Calculated properties

We ran PBEsol on HfZrSi₂O₈ in C222 and found that its V/N is 11.3 Å³/atom.
When Ta₃SnS₆ in P6₃/mcm ((112̄0) in-plane biaxial strain of -2%) is calculated with SevenNet-0 (machine-learned potential), the V/N is 21.1 Å³/atom.
When ZrMoCr₄ in P3̄m1 is calculated with PBE, the V/N is 14.1 Å³/atom.
We ran PBE on Ca₂FeNiO₆ in P4/mmm (remark: doubtful: it includes the strain energy of another functional's geometry) and found that its ΔE_f is -1.69 eV/atom.
When Na₂PtO₃ in Fddd ((001) in-plane biaxial strain of -2%) is calculated with PBE (remark: doubtful), the m_e* is 1.75 m₀.
Experiment gives ScAlO3 (Pnma) a volume of 9.30 Å³/atom (293 K, diffraction). We ran PBEsol on ScAlO₃ in R32 and found that its V/N is 10.0 Å³/atom.
We ran PBEsol on NaAuO in Cmme and found that its Debye temperature Θ_D from the average sound velocity is 123.5 K.
Experimentally, TiO2 (P42/mnm) has a smallest direct gap of 3.2 eV (rutile). We ran GW (G0W0@PBE) on rutile TiO2 in P42/mnm and found that its calculated min. direct gap is 3.174 eV.
We ran rev-vdW-DF2 on WMoSTe₃ in P3m1 ((0001) in-plane biaxial strain of -1%) and found that its V/N is 22.9 Å³/atom.
We ran PBEsol on La₄AgAuCu₂Se₈ in P2 (uniaxial strain ε = +3% along [010]) and found that its calculated bandgap energy is 1.04 eV.
When YHg in R3̄m is calculated with rSCAN (remark: doubtful: it includes the strain energy of another functional's geometry), the ΔE_f is -0.45 eV/atom.
We ran PBE on In₄PAs₂Sb in R3m ((0001) in-plane biaxial strain of -1.5%) and found that its strain perpendicular to the (0001) plane is 0.860 %.
When CaF2-type CoSi₂ ((111) in-plane biaxial strain of -1.5%) is calculated with GFN1-xTB (tight binding), the strain energy per atom is 4.289 meV atom⁻¹ and the direction-averaged in-plane stress σ_ip (positive for tension) is -3.451 GPa.
When W₂NbCrN₄ in P3m1 is calculated with PBEsol, the V/N is 9.7 Å³/atom.
We ran r2SCAN on OsSe2 in Pnnm and found that its K_0 is 156 GPa.
We ran PBEsol on HgZn₃S₄ in Pm ((010) in-plane biaxial strain of +1%) and found that its V/N is 20.8 Å³/atom.